Within a hybrid's calculation of manganese's light (HSE06 ΔSCF on r2SCAN+U's structure, scaled to measurement), rhombohedral Br₄CdMg (space group R-3m) (ion: Mn2+, site: Mg) is found to have an energy of Mn²⁺'s emission of 1.992 eV.
Within r2SCAN meta-GGA, a neutral tellurium vacancy in rhombohedral Bi₂MgTe₄ (space group R-3m) (μ_Te at the Te-rich limit) is found to have a formation energy of 1.81 eV.